First-principles data

HSE06 gives the (100) surface of ZnVO3 in Pnma (7.7 Å film) a highest spin moment of any atom of 0.996 Bohr magnetons.
PBEsol predicts that the (11-20) facet of BaVRuO<sub>6</sub> in P312 (10.2 Å thin film) (remark: not the ground state) has a highest spin moment of any atom of 1.092 Bohr magnetons.
PBEsol gives BaV2P4O14 in P-1 a highest spin moment of any atom of 1.591 Bohr magnetons.
PBEsol predicts that Te substituting for Br in CuGaBr4 in I-4 (1 in 20) (remark: doubtful: the result may have an error that comes from the set-up or the analysis) has a highest spin moment of any atom of 0.280 Bohr magnetons.
TASK gives an ultrathin sheet of CrAlSe<sub>3</sub> in P2<sub>1</sub>/m (2-layer) a highest spin moment of any atom of 3.466 Bohr magnetons.
TASK predicts that TbNbO<sub>4</sub> in C2/c has a highest spin moment of any atom of 5.816 Bohr magnetons.
PBEsol gives the (11-20) facet of ZnReF<sub>6</sub> in R-3 (12.9 Å thin film) a highest spin moment of any atom of 1.696 Bohr magnetons.
BLYP predicts that Rb<sub>5</sub>RhSeO<sub>2</sub> in P4/mmm has a highest spin moment of any atom of 1.282 Bohr magnetons.
HSE06 predicts that a film with its surfaces parallel to the (001) planes of MnO<sub>2</sub> (~10 Å thick) (remark: not the ground state) has a highest spin moment of any atom of 2.777 Bohr magnetons.
HSE06 gives YNb3Fe8 in P3m1 a highest spin moment of any atom of 3.024 Bohr magnetons.
HSE06 gives Y3IrO7 in Cmcm a highest spin moment of any atom of 1.062 Bohr magnetons.
PBEsol+U gives NpOSe in P4/nmm a highest spin moment of any atom of 2.898 Bohr magnetons.
BEEF-vdW predicts that Cs<sub>2</sub>KMoF<sub>6</sub> in Fm-3m has a highest spin moment of any atom of 2.558 Bohr magnetons.
PBEsol+U predicts that Sr<sub>2</sub>CuP<sub>2</sub>O<sub>8</sub> in C2/m (remark: not the ground state) has a highest spin moment of any atom of 0.692 Bohr magnetons.
LDA gives K<sub>2</sub>FeGeTe<sub>4</sub> in I-42m a highest spin moment of any atom of 3.460 Bohr magnetons.
HSE06+D3(BJ) predicts that Mn<sub>2</sub>CoO<sub>6</sub> in P-31m (remark: doubtful) has a highest spin moment of any atom of 2.998 Bohr magnetons.
HSE06 gives the (11-20) facet of RbFeO<sub>6</sub>I in P312 (10.1 Å thin film) a highest spin moment of any atom of 3.394 Bohr magnetons.
vdW-DF2 gives the (100) facet of CaNi<sub>2</sub>O<sub>5</sub> in Pmmn (3.6 Å thin film) a highest spin moment of any atom of 0.584 Bohr magnetons.
LDA gives kotoite-type Mn<sub>3</sub>B<sub>2</sub>O<sub>6</sub> (remark: not the ground state) a highest spin moment of any atom of 4.822 Bohr magnetons.
r2SCAN gives V<sub>La</sub><sup>0</sup> (site 2 of 2) in NaLa<sub>2</sub>TaO<sub>6</sub> in R3 (30-atom simulation cell) a highest spin moment of any atom of 0.354 Bohr magnetons.
LDA predicts that the (100) surface of LaCoPO in P4/nmm (3.9 Å film) has a highest spin moment of any atom of 0.000 Bohr magnetons.
r2SCAN predicts that CrPO<sub>5</sub> in P4/n has a highest spin moment of any atom of 1.114 Bohr magnetons.
PBEsol predicts that Re substituting for Ge (site 1 of 3) in CaGe2O5 in P-1 (1 in 8) (remark: doubtful: two programs disagree under PBEsol) has a highest spin moment of any atom of 1.550 Bohr magnetons.
r2SCAN+rVV10 gives F<sub>O</sub> in Cs<sub>4</sub>RbCuO<sub>2</sub>Se in P4/mmm (1 out of 8) a highest spin moment of any atom of 0.014 Bohr magnetons.
HISS predicts that MgLa<sub>2</sub>IrO<sub>6</sub> in P2<sub>1</sub>/c has a highest spin moment of any atom of 0.627 Bohr magnetons. As measured, MgLa2IrO6 (P21/c) has an ordered moment of 0.6 μB (for Ir, new refinement of earlier neutron powder data).
r2SCAN predicts that Cs<sub>3</sub>CoCl<sub>5</sub> in I4/mcm has a highest spin moment of any atom of 2.541 Bohr magnetons. In the lab, it shows an ordered moment of 3.2 μB (tetragonal, for Co, neutron diffraction).